Y2Cr2In [Cmmm] | PET-OMat-S (machine-learned potential) (remark: doubtful: it relaxed to a cell whose proportions differ from the given one's by over 8%) | formation enthalpy: 0.06 eV per atom
Co8 Ir1 Rh1 [P2/m, #10], 1 + 1 superlattice | mBEEF (remark: doubtful: it includes the strain energy of another functional's geometry) | formation enthalpy: -0.04 eV per atom
Tl6 Zr1 [Fm-3m, #225] | r2SCAN meta-GGA | formation enthalpy: 0.07 eV per atom
Ag2 Sb2 Se1 Te1 [Pmc21, #26], 1 + 1 superlattice | PET-OMat-S (machine-learned potential) | formation enthalpy: -0.08 eV per atom
C2 Cu1 Rb1 [P42/mmc, #131] | PET-OMat-S (machine-learned potential) | formation enthalpy: 0.21 eV per atom
Fe2CuCo2NiCdGa [Pmm2], 1 + 1 superlattice | SevenNet-l3i5 (machine-learned potential) | formation enthalpy: -0.01 eV per atom
Co1 Cr2 Ir2 Ni1 [Pm, #6], 1 + 1 superlattice | DFT (PBEsol) | formation enthalpy: -0.14 eV per atom
Ti3 Zn1 [Pm-3m, #221] | r2SCAN meta-GGA | formation enthalpy: -0.12 eV per atom
W2B [Pbcn] | MS2 (remark: doubtful: it includes the strain energy of another functional's geometry) | formation enthalpy: -0.01 eV per atom; vs experimental value: W2B (I4/mcm): formation enthalpy -87 kJ/mol (single crystal)
IrGe [Pnma] | DFT-LDA (remark: doubtful: it includes the strain energy of another functional's geometry) | formation enthalpy: -0.32 eV per atom; vs experimental value: formation enthalpy -66.2 kJ/mol (by direct synthesis calorimetry)
YGaCO [P63mc] | DFT-LDA (remark: doubtful: it includes the strain energy of another functional's geometry) | formation enthalpy: -1.50 eV per atom
S1 Sc4 Se1 Te2 [R3m, #160], 2 + 2 superlattice | r2SCAN meta-GGA | formation enthalpy: -1.65 eV per atom
N1 Ti1 W2 [P4/nmm, #129] | TM (remark: doubtful: it includes the strain energy of another functional's geometry) | formation enthalpy: -0.76 eV per atom
Au1 Cu1 In2 Pd6 [C2, #5], 1 + 1 superlattice | DFT-LDA (remark: doubtful: it includes the strain energy of another functional's geometry) | formation enthalpy: -0.32 eV per atom
Pt1 Se4 Ta1 [P-3m1, #164], 1 + 1 superlattice | rev-vdW-DF2 | formation enthalpy: -0.55 eV per atom
Ta1 W2 [Fd-3m, #227] | AM05 (remark: doubtful: it includes the strain energy of another functional's geometry) | formation enthalpy: 0.09 eV per atom